First-principles data

Calculations on UAsSe (P4/nmm) with r2SCAN+rVV10 (remark: the magnetic order is undecided) yield a total magnetic moment per atom of 0.88 μB per atom. Measurements on it find a saturation moment per atom of 0.43 μB (4.2 K, spontaneous moment from easy-axis magnetisation).
Calculations on Mn2Fe4Co3Sn (R3m) with DFT (PBE) yield a total magnetic moment per atom of 1.91 μB per atom.
With DFT (r2SCAN), we obtain for GdNiGa4 (Cmcm) a total magnetic moment per atom of 0.00 μB per atom.
Calculations on gallium orthoarsenate (C2/m) with r2SCAN+U yield a total magnetic moment per atom of 0.00 μB per atom.
Calculations on NbOsB (Pnma) with DFT (PBE) yield a total magnetic moment per atom of 0.00 μB per atom.
Calculations on Na2Nb3O6 (P-62m) with DFT (r2SCAN) yield a total magnetic moment per atom of 0.00 μB per atom.
Calculations on HoScPd (Pnma) with DFT (r2SCAN) (remark: 4f moments left out) yield a total magnetic moment per atom of 0.00 μB per atom.
Calculations on TiNb2Br7 (I4/mmm) with r2SCAN+D4 yield a total magnetic moment per atom of 0.00 μB per atom.
Calculations on Fe3IrF12 (R-3c) with r2SCAN+U yield a total magnetic moment per atom of 0.00 μB per atom.
With DFT (r2SCAN), we obtain for LiNiPdF6 (P42nm) a total magnetic moment per atom of 0.11 μB per atom.
Calculations on Y2AlSi2 (Immm) with DFT (PBE) yield a total magnetic moment per atom of 0.00 μB per atom.
With DFT (r2SCAN), we obtain for SrGa2S4 (Fddd) a total magnetic moment per atom of 0.00 μB per atom.
Calculations on Sr2OTe (P4/nmm) with hybrid DFT (HSE06) yield a total magnetic moment per atom of 0.00 μB per atom.
With r2SCAN+rVV10, we obtain for IrSeBr (C2/m) a total magnetic moment per atom of 0.00 μB per atom.
Calculations on PbVO3 (P4mm) with r2SCAN+rVV10 yield a total magnetic moment per atom of 0.00 μB per atom.
With DFT (r2SCAN), we obtain for ScHfRh6Be (F-43m) a total magnetic moment per atom of 0.00 μB per atom.
Calculations on Mn2FeGe2 (Pmma) with DFT (r2SCAN) yield a total magnetic moment per atom of 1.73 μB per atom.
Calculations on Pb2Cu5O8 (Imm2) with DFT (r2SCAN) yield a total magnetic moment per atom of 0.07 μB per atom.
With hybrid DFT (HSE06), we obtain for calcium hexafluoroplumbate (Fm-3m) a total magnetic moment per atom of 0.00 μB per atom.
Calculations on Cr3O5 (C2/c) with DFT (PBE) yield a total magnetic moment per atom of 0.00 μB per atom.
Calculations on CaAl2O3(TeO3) (R3) with DFT (r2SCAN) yield a total magnetic moment per atom of 0.00 μB per atom.
With r2SCAN+rVV10, we obtain for MgFeO2(OH) (P3m1) a total magnetic moment per atom of 0.00 μB per atom.
With DFT (r2SCAN), we obtain for NaMn2AsSe (P3m1) a total magnetic moment per atom of 0.00 μB per atom.
With DFT (PBE), we obtain for Li2CuAl (F-43m) a total magnetic moment per atom of 0.00 μB per atom.
With DFT (r2SCAN), we obtain for Zr6NiAl2 (P-62m) a total magnetic moment per atom of 0.00 μB per atom.
Calculations on Y3NiAl2Si3 (Amm2) with DFT (r2SCAN) yield a total magnetic moment per atom of 0.00 μB per atom.
With r2SCAN+rVV10, we obtain for NaAgBr4 (P-1) a total magnetic moment per atom of 0.00 μB per atom.
Calculations on LiBa2Si3 (Fmmm) with DFT (PBE) yield a total magnetic moment per atom of 0.00 μB per atom.
Calculations on KCl2 (I4/mmm) with r2SCAN+rVV10 yield a total magnetic moment per atom of 0.00 μB per atom.
With r2SCAN+rVV10, we obtain for Cs3Cd2F7 (P4/mmm) a total magnetic moment per atom of 0.00 μB per atom.
With DFT (r2SCAN), we obtain for yttrium sesquitelluride (Fddd) a total magnetic moment per atom of 0.00 μB per atom.
Calculations on CoBe4Al (F-43m) with DFT (r2SCAN) yield a total magnetic moment per atom of 0.00 μB per atom.